First-principles data

| Compound | Space group | Case | observed | Functional | Remark | Result |
|---|---|---|---|---|---|---|
| Co2NiSi6 | P-3m1 | -3.6% biaxial strain in the (0001) plane, other dimensions held | - | SevenNet-0 (machine-learned potential) | - | strain energy per atom 37.33 meV/atom; average in-plane stress (tensile positive) -14.31 GPa |
| Ge2Ga2O5 | P-3m1 | - | - | rVV10 | - | calculated energy gap 0.7 eV |
| ZnAgMg2 | Fm-3m, no. 225 | - | - | RPBE | - | calculated energy gap 0.0 eV |
| PdPtSbNa | P3m1, no. 156 | on the lattice of PdPtSbBi | - | PBE | - | density of states within about 0.2 eV of the Fermi energy 0.557 states/eV per atom; average Fermi velocity 4.774 10⁵ m/s |
| ZrW2N3 | I4/mmm | - | - | PET-OMat-S (machine-learned potential) | - | lowest Γ-point phonon frequency excluding acoustic modes (imaginary reported as negative) -68.66 cm⁻¹ |
| SnGeSb4Te8 | P2/m | - | - | PET-OMat-S (machine-learned potential) | - | cell volume per atom 31 Å³ per atom |
| TeSe5 | P1, no. 1 | - | - | MS2 | - | calculated energy gap 0.5 eV |
| Ge2SiN4 | P21/m, no. 11 | +3% biaxial strain in the (001) plane, other dimensions held | - | HSE06@PBE | - | calculated energy gap 3.9 eV |
| CrAgS2 | R3m, no. 160 | +2% uniaxial strain along [0001], other dimensions held | - | r2SCAN | - | magnetic moment 0.8 μB per atom |
| V2ZrN3 | I4/mmm, no. 139 | - | - | r2SCAN+D3(BJ)+SOC | doubtful: it includes the strain energy of another functional's geometry | ΔEf -1.4 eV/atom |
| Al2Sc2YN5 | R3m, no. 160 | - | - | PBE | - | ΔEf -1.4 eV/atom |
| HfSi2O6 | C2, no. 5 | +1.6% biaxial strain in the (001) plane, other dimensions held | - | PBE | - | strain energy per atom 1.496 meV/atom; average in-plane stress (tensile positive) 1.258 GPa |
| CuPt-ordered InGaSb2 | R3m | at 8 GPa | - | PBEsol | - | a-axis lattice constant 4.276 Å; c 21.07 Å; ρ_calc 6.393 g/cc; average nearest-neighbor distance ⟨dNN⟩ 2.584 Å; shortest Sb–neighbor distance in the first coordination shell 2.541 Å; d_max from Sb to its first coordination shell 2.699 Å |
| tetragonal La2CoO4 | I4/mmm | +1% uniaxial strain along [100] | - | PBE | - | c 12.81 Å; ρ_calc 7.027 g/cc; average nearest-neighbor distance ⟨dNN⟩ 2.149 Å; shortest O–neighbor distance in the first coordination shell 1.908 Å; d_max from O to its first coordination shell 2.331 Å |
| SnGa2CdO6 | P-6m2, no. 187 | - | - | LDA | - | cell volume per atom 12 Å³ per atom |
| Al2O3 | R-3, no. 148 | - | - | r2SCAN | doubtful: it includes the strain energy of another functional's geometry | total energy with respect to the C2/m structure 58.29 meV/atom |
| AlCuK4F8 | C2/m, no. 12 | -2% biaxial strain in the (001) plane | - | PBEsol | - | strain energy per atom 4.382 meV/atom; average in-plane stress (tensile positive) -1.977 GPa |
| MnRhAsBi | P3m1, no. 156 | - | - | PBEsol | - | cell volume per atom 19 Å³ per atom |
| zincblende ZnS | - | - | band gap = 3.6 eV (sphalerite, at Γ) | GW (G₀W₀@PBE) | - | calculated energy gap 3.3 eV |
| Ta2O5 | Cmmm, no. 65 | - | Ta2O5 (phase not stated): density = 8.02 g/cm³ | r2SCAN | - | ρ_calc 7.564 g/cc; average nearest-neighbor distance ⟨dNN⟩ 1.936 Å; a-axis lattice constant 3.845 Å; lattice parameter b 13.06 Å; c 3.865 Å; minimum distance from Ta to any other atom 1.903 Å |
| Hg6SSe5 | P3m1, no. 156 | on the lattice of Cd6SSe5 | - | PBEsol | - | B0 59 GPa |
| andalusite (Al2SiO5) | - | +1.5% uniaxial strain along [001] | unstrained Al2SiO5 (Pnnm): volume = 10.71 Å³/atom (295 K, diffraction) | PBEsol | - | cell volume per atom 11 Å³ per atom |
| AlIn2N3 | Cmc21, no. 36 | at 20 GPa | - | HSE06@PBE | - | calculated energy gap 1.9 eV |
| ordered Sn0.125Ge0.875 | P-43m, no. 215 | on the lattice of SnSi7 | - | r2SCAN | - | longitudinal wave velocity of the polycrystalline aggregate 5.469 km/s; vt (polycrystal) 2.992 km/s; θD from the mean sound velocity 355.9 K |